CsLaCl4 (R-3m), at a pressure of 4.5 GPa
functional: SevenNet-0 (machine-learned potential)
lowest optical phonon at the zone centre (negative if imaginary): 49.29 cm⁻¹

Ge2SiN4 (I-42d)
functional: DFT (PBEsol)
volume: 10.7 Å³ per atom

LiNbO3-type MgTiO3 (R3c)
functional: DFT (r2SCAN)
volume: 10.2 Å³ per atom
experimental value: MgTiO3 (R-3): volume = 10.25 Å³/atom (diffraction)

Cd3ZnTe2Se2 (Cmm2), +0.75% uniaxial strain along [010]
functional: DFT-LDA
electron effective mass: 0.05 electron masses

AgMnF3 (R-3)
functional: PBE+U
largest spin moment on one atom: 4.670 μB

bcc Fe (Im-3m)
functional: WC+SOC
magnetic moment: 2.16 μB per atom
experimental value: saturation moment per atom = 2.22 μB (from saturation magnetisation)

La3Ag3Si2Ge (P-6), biaxial ε∥ = +1%, (0001) plane
functional: PET-OMAD-S (machine-learned potential)
energy relative to the unstrained cell: 1.228 meV/atom
mean in-plane stress, positive in tension: 0.886 GPa

Sc2YGa2N5 (R3m)
functional: LAK
remark: doubtful: it includes the strain energy of another functional's geometry
formation energy: -1.20 eV per atom

ordered Sn0.25Ge0.75 (P-4m2)
functional: GFN1-xTB (tight binding)
bulk modulus: 69 GPa

Ti4C3N (R-3m)
functional: DFT (PBEsol)
density of states within about 0.2 eV of the Fermi level: 0.207 states/eV per atom

TiSiC2 (P3m1)
functional: DFT (PBEsol)
theoretical band gap: 1.04 eV

1T-NiTe2 (P-3m1), +0.75% biaxial strain in the (10-10) plane
functional: PBE+D3(BJ)
remark: without LO-TO splitting
highest zone-center phonon: 221 cm⁻¹

BaPbZr2O6 (Pmm2), biaxial ε∥ = -3%, (001) plane
functional: vdW-DF
remark: doubtful
electron effective mass: 1.37 electron masses

Sn3Si4Ge7 (R3m), R3m site ordering, fraction of unlike pairs = 14%
functional: AM05
energy relative to the R3m order with 29% unlike pairs: -0.158 meV/atom

TiPtS4 (P2/m)
functional: PBE+D3(BJ)
shear modulus (Hill average): 28.91 GPa
Young's modulus (Hill average): 71.33 GPa
Poisson's ratio (Hill average): 0.234

Al5GaP6 (P31m), +0.8% biaxial strain in the (0001) plane
functional: GFN1-xTB (tight binding)
remark: without LO-TO splitting
highest zone-center phonon: 370 cm⁻¹

W2O3S3 (Cmm2), -1% uniaxial strain along [010]
functional: PBE+D3(BJ)
energy relative to the unstrained cell: 0.189 meV/atom
uniaxial stress, positive in tension: -0.245 GPa

CoRuSi4 (P4/mmm)
functional: DFT (PBEsol)
formation energy: -0.45 eV per atom

ZnHgSeTe (Pmm2), biaxial ε∥ = -1%, (100) plane
functional: SevenNet-0 (machine-learned potential)
energy relative to the unstrained cell: 1.199 meV/atom
mean in-plane stress, positive in tension: -0.634 GPa

ordered ZnS0.8Te0.2 (R-3m)
functional: PET-MAD-S 1.6 (machine-learned potential)
lowest optical phonon at the zone centre (negative if imaginary): 13.78 cm⁻¹

LiSn2B4 (Amm2)
functional: DFT-LDA
remark: doubtful
density of states within about 0.2 eV of the Fermi level: 0.292 states/eV per atom

TiSi6C7 (R3m)
functional: DFT (PBEsol)
lattice constant a: 3.104 Å
lattice constant c: 53.84 Å
density: 3.332 g/cm³
mean distance to the nearest neighbour: 1.897 Å
shortest distance from C to its first shell of neighbours: 1.878 Å
longest distance from C to its first shell of neighbours: 2.056 Å

Zr3N (R-3c), -0.75% biaxial strain in the (0001) plane
functional: PET-OMAD-S (machine-learned potential)
volume: 17.3 Å³ per atom

CaCu5-type YCo5, biaxial ε∥ = -0.5%, (0001) plane
functional: vdW-DF-C09
magnetic moment: 1.09 μB per atom
experimental value: unstrained YCo5 (CaCu5 type, P6/mmm): saturation moment per atom = 1.39 μB (4.2 K)

ordered GaP0.5As0.5 (P3m1), P3m1 site ordering, fraction of unlike pairs = 17%
functional: DFT (PBEsol)
remark: doubtful: it includes the strain energy of another functional's geometry
energy relative to the P3m1 order with 33% unlike pairs: 0.034 meV/atom

CsSrFe4As4 (C2/m)
functional: DFT (PBEsol)
formation energy: -0.39 eV per atom

rocksalt CsCl
functional: RPBE
mean electronic relative permittivity: 2.209
experimental value: CsCl (Pm-3m): electronic permittivity = 2.69

LiNbS2 (P-6m2), biaxial ε∥ = -0.5%, (0001) plane
functional: DFT (PBE)
density of states within about 0.4 eV of the Fermi level: 0.328 states/eV per atom
energy relative to the unstrained cell: 0.460 meV/atom
mean in-plane stress, positive in tension: -0.897 GPa

rocksalt TiN, -0.5% uniaxial strain parallel to [001]
functional: DFT-LDA
density of states within about 0.2 eV of the Fermi level: 0.395 states/eV per atom
mean Fermi velocity: 7.388 10⁵ m/s
energy relative to the unstrained cell: 0.444 meV/atom
uniaxial stress, positive in tension: -3.112 GPa

zincblende TiC
functional: RPBE
volume: 13.5 Å³ per atom
experimental value: TiC (Fm-3m): volume = 10.13 Å³/atom (diffraction)

TlGaS2, sheet, -1% biaxial strain in its plane
functional: DFT (PBEsol)
remark: without LO-TO splitting
highest zone-center phonon: 319 cm⁻¹

HgZn2Sn (F-43m), at a pressure of 3 GPa
functional: DFT (PBE)
volume: 19.8 Å³ per atom